crystal; space group; theory; result; observed
M-type lutetium tantalate; -; HSE06; theoretical smallest direct gap 5.90 eV; -
cesium hafnium iodide; P-3m1, No. 164; r²SCAN+rVV10; theoretical smallest direct gap 2.44 eV; -
RbGeAs; P63mc, No. 186; HSE06; theoretical smallest direct gap 0.67 eV; -
silicon dibromide; Pnma, No. 62; HSE06; theoretical smallest direct gap 2.61 eV; -
BiSbS2I2; Pmn21, No. 31; r²SCAN; theoretical smallest direct gap 2.06 eV; -
BaMgAs2O7; P21/c; HSE06; theoretical smallest direct gap 5.74 eV; -
zirconium dibromide; R3m, No. 160; HSE06; theoretical smallest direct gap 1.90 eV; -
Zn3PoBr4; Cm, No. 8; HSE06; theoretical smallest direct gap 1.72 eV; -
InRhF6; R-3, No. 148; HSE06; theoretical smallest direct gap 4.10 eV; -
CrO(OH); R3m; HSE06; theoretical smallest direct gap 4.91 eV; -
InPS4; I-4; HSE06; theoretical smallest direct gap 3.61 eV; band gap = 3.44 eV
tetragonal BiOI; P4/nmm; HSE06; theoretical smallest direct gap 2.63 eV; smallest direct gap = 1.94 eV (298 K, optical absorption)
lanthanum niobate; I41/amd, No. 141; HSE06; theoretical smallest direct gap 5.84 eV; LaNbO4 (monoclinic fergusonite, C2/c): band gap = 4.35 eV (powder, UV-vis diffuse reflectance)
CuAl3P2S2; Pmn21; HSE06; theoretical smallest direct gap 2.16 eV; -
sodium antimony disulfide; P4122, No. 91; HSE06; "theoretical smallest direct gap 1.54 eV; density 3.55 g/cm3; ΔE vs. competing phases 7 meV per atom"; "NaSbS2 (alloy, Fm-3m): smallest direct gap = 2.0 eV (film, optical absorption); NaSbS2 (β, NaCl type, high-temperature modification, Fm-3m): density = 3.6 g/cm³ (X-ray density)"
LiCa4B3N6; Im-3m, No. 229; HSE06; "theoretical smallest direct gap 4.17 eV; density 2.64 g/cm3; ΔE vs. competing phases -32 meV per atom"; density = 2.626 g/cm³ (cubic, X-ray density)
LiScS2; P-3m1; HSE06; theoretical smallest direct gap 3.46 eV; -
TlLaO2; R-3m, No. 166; HSE06; theoretical smallest direct gap 2.82 eV; -
Hf2N2Se; Immm, No. 71; HSE06; theoretical smallest direct gap 2.96 eV; -
Cd2AsCl2; C2/m; HSE06; theoretical smallest direct gap 2.97 eV; -
Gd2SnO2Cl4; P4mm, No. 99; r²SCAN+rVV10; theoretical smallest direct gap 1.22 eV; -
half-Heusler ZrRhBi; -; HSE06; theoretical smallest direct gap 1.72 eV; -
CsPO2S; P-1, No. 2; HSE06; theoretical smallest direct gap 5.56 eV; -
NaInGeTe4; I-4, No. 82; HSE06; theoretical smallest direct gap 1.95 eV; -